DFT results

Sr$_2$Ni$_3$P$_4$ (P$\bar{4}$m2) was studied in DFT (PBEsol), where its elastic constant C$_{33}$ equals 180.3 GPa, its elastic constant C$_{44}$ equals 81.72 GPa, its Poisson's ratio (Voigt–Reuss–Hill average) equals 0.229, its longitudinal wave velocity of the polycrystalline aggregate equals 6.154 km s⁻¹, its S-wave velocity of the polycrystalline material equals 3.650 km s⁻¹ and its Θ$_D$ (elastic) equals 475.9 K. In the lab, unstrained Fe3Al (DO_3, Fm-3m) shows a density of 6750 kg/m³, or 6.75 g/cm³. Fe3Al (Fm-3m) (-1% biaxial strain in the (001) plane) was studied in DFT (r2SCAN), where its density ρ equals 6.580 g/cm³, its average nearest-neighbor distance equals 2.518 Å, its min. Fe–1NN distance equals 2.518 Å, its longest Fe bond length in the first coordination shell equals 2.518 Å and its lattice strain Δd/d$_0$ of the (001) planes equals 3.303 %. Z-phase TaCrN (P4/nmm) (-0.5% biaxial strain in the (100) plane) was studied in DFT (PBEsol) (remark: without LO-TO splitting), where its highest optical phonon frequency at Γ equals 601 1/cm. Within r2SCAN+D3(BJ), VCl$_2$ (C2/m) (+1.5% shear, axes [010] and [001]) is found to have a maximum phonon frequency at Γ (simulation cell) of 317.6 1/cm, a maximum local spin moment of 2.562 Bohr magnetons, an E$_{strain}$ of 0.118 meV/atom and a shear component of the stress tensor of 0.119 GPa. Measurements on unstrained ZnO (P63mc) find a band gap of 3.37 eV (powder, 10 K, photoluminescence). ZnO (P3m1) (-2.4% (0001) biaxial strain) was studied in DFT (LDA), where its calculated energy gap equals 0.61 eV. GaPTe$_2$Se$_2$ (P1) was studied in DFT (PBEsol), where its S-wave velocity of the polycrystalline material equals 1.574 km s⁻¹ and its Θ$_D$ (elastic) equals 171.1 K. Within MACE-MPA-0 (machine-learned potential), LaAuCuGa (R3m) is found to have a bulk modulus B$_0$ of 72 GPa. Cs2CuAgPo2 (P-4m2) was studied in PET-MAD-S 1.6 (machine-learned potential), where its atomic volume equals 36.3 Å³ per atom. AlPS3Se (P1) was studied in DFT (r2SCAN) (remark: without LO-TO splitting), where its highest optical phonon frequency at Γ equals 539 1/cm. Within DFT (PBEsol), BaZnO2 (R-3m) (at 3 GPa) (remark: without LO-TO splitting) is found to have a highest optical phonon frequency at Γ of 769 1/cm. Ga3NSb2 (Pmm2) (on the lattice of Ga3NAs2) was studied in DFT (LDA), where its average DOS within approximately ±0.4 eV of the Fermi level equals 0.186 states/eV per atom. CuAlGaS3Br (Cm) was studied in SCAN+rVV10 (remark: doubtful: it includes the strain energy of another functional's geometry), where its energy relative to the composition-weighted average of CuGa$_2$S$_3$Br and CuAl$_2$S$_3$Br in their Cm forms equals -3.398 meV/atom. CdMgZnSSe2 (Cc) (-0.75% uniaxial strain along [010]) was studied in hybrid DFT (HSE06), where its calculated energy gap equals 2.70 eV. CaCd$_2$ZnO$_4$ (Imma) was studied in DFT (PBEsol) (remark: doubtful), where its reciprocal of the direction-averaged inverse hole effective mass equals 0.803 mₑ. Ba$_2$Pb$_2$P$_2$O (I4/mmm) was studied in SCAN, where its average DOS within approximately ±0.2 eV of the Fermi level equals 0.129 states/eV per atom. Within DFT (LDA), CdCu2GeSSe3 (Cm) (at a pressure of 2 GPa) (remark: doubtful: the gap is so narrow that the bands may be crossed or inverted) is found to have a calculated minimum vertical band gap of 0.066 eV.